crystal	space group	case	functional	remark	result	lab value
MgZnO2	P3m1	+4.5% shear strain between [1-100] and [11-20]	GW (G0W0@PBE)	-	theoretical direct gap Eg,dir 3.322 eV	MgZnO2 (alloy, P63mc): band gap 4.5 eV (film)
low-temperature orthorhombic La2CuO4	-	-	DFT-PBEsol	doubtful: it includes the strain energy of another functional's geometry	formation energy from the elements -2.6 eV atom⁻¹	-